DFT results

1. Pd6Ge2Si in P-6: r²SCAN unit cell dimension a 6.610 angstrom, cell length c 3.532 angstrom, density ρ 10.09 g/cm^3, mean nearest-neighbor separation 2.481 angstrom, shortest Pd nearest-neighbour distance 2.422 angstrom, maximum first-shell bond length around palladium 2.995 angstrom
2. Co4GeSi3 in R3, no. 146: PBEsol cell volume per atom 11 Å³ per atom
3. paraelectric lithium niobate in R-3c, no. 167: PBEsol computed min. direct gap 2.646 eV [measured: LiNbO3 (R3c): smallest direct gap 3.8 eV (single crystal, optical absorption)]
4. PdNi3 in Cmmm, no. 65: EAM (force field) isotropic shear modulus μ (Hill approximation) 62.02 GPa, VRH-averaged elastic modulus E 164.3 GPa
5. Sn2BiNbO6 in P4/mmm, no. 123: MACE-MPA-0 (machine-learned potential) softest optical mode frequency at q = 0 (negative if unstable) -220.9 cm⁻¹
6. GeSn2N4 in P21/m, at 5 GPa: PBEsol cell volume per atom 15 Å³ per atom
7. HfTiSi4 in F222, no. 22, pressurized to 7.5 GPa: PET-OMat-S (machine-learned potential) cell volume per atom 15 Å³ per atom
8. TaWMo in P3m1: PBE unit cell dimension a 4.536 angstrom, cell length c 2.796 angstrom, density ρ 15.36 g/cm^3, mean nearest-neighbor separation 2.768 angstrom
9. Zr5CN4 in C2/m, no. 12, biaxially strained by +3% in the (100) plane, cell otherwise fixed: r²SCAN mean nearest-neighbor separation 2.313 angstrom, shortest C nearest-neighbour distance 2.292 angstrom, maximum first-shell bond length around carbon 2.342 angstrom
10. ScAl3N4 in P3m1, no. 156, pressurized to 4 GPa: TPSS average electron effective mass 0.94 mₑ
11. HCdOCl in P63mc: PBE softest optical mode frequency at q = 0 (negative if unstable) 10.50 cm⁻¹, orientationally averaged electronic relative permittivity εr,∞ 3.470, directionally averaged long-wavelength refractive index 1.863, birefringence (ne − no) -0.119
12. Cd3MnAs2I2 in P3m1, no. 156, nonmagnetic calculation: r²SCAN computed Eg 0.0 eV
13. Fe3Co2Ni in P-3m1, no. 164: optB86b-vdW electronic density of states near the Fermi level (within about 0.2 eV) 1.220 states/eV per atom, spin polarization near the Fermi level -77.63 %, largest atomic spin magnetic moment 2.638 μ_B
14. RuIr2NbO8 in Cmm2, no. 35: SevenNet-l3i5 (machine-learned potential) softest optical mode frequency at q = 0 (negative if unstable) 108.2 cm⁻¹
15. HfTi3C3N in R3m, -1% biaxial strain in the (0001) plane: PBEsol lattice strain Δd/d0 of the (0001) planes 0.521 %
16. Ba3SrTa2O9 in P-3m1, no. 164, +0.8% (11-20) biaxial strain: HSEsol computed min. direct gap 5.017 eV
17. 8H-ZnS in P63mc, -1.6% biaxial strain in the (0001) plane: PBE harmonic average of the effective mass of holes over crystal directions 0.424 mₑ, strain energy Es 5.341 meV per atom, average in-plane stress (tensile positive) -2.478 GPa [measured: unstrained ZnS (phase not stated): hole mass 0.59 m_e]
18. tungsten disulfide (WS2) in P63/mmc, no. 194, +0.8% (0001) biaxial strain: PBEsol0 computed Eg 2.0 eV [measured: unstrained WS2 (P63/mmc): band gap 1.35 eV (indirect)]
19. Ca2TiSnO6 in Pmm2: PBEsol unit cell dimension a 3.919 angstrom, b lattice parameter 7.800 angstrom, cell length c 4.102 angstrom, density ρ 4.538 g/cm^3, mean nearest-neighbor separation 2.012 angstrom
20. yttrium chloride (YCl3) in P63/m, no. 176, pressurized to 2 GPa: MACE-MPA-0 (machine-learned potential) cell volume per atom 23 Å³ per atom [measured: YCl3 (C2/m) at ambient pressure: volume 31.05 Å³/atom (diffraction)]
21. titanium dioxide (TiO2) in P42/nmc, no. 137: LDA cell volume per atom 9 Å³ per atom [measured: TiO2 (P42/mnm): volume 10.39 Å³/atom (300 K, diffraction)]
22. Ga3PAsSb in P3m1, no. 156: LAK cell volume per atom 25 Å³ per atom
23. Rb3As5O9 in P31m: SevenNet-l3i5 (machine-learned potential) (remark: without LO-TO splitting) top zone-centre optical mode 803 cm⁻¹
24. ZrPCl in P3m1, no. 156, +1.6% (0001) biaxial strain: HSE06@PBE computed min. direct gap 2.804 eV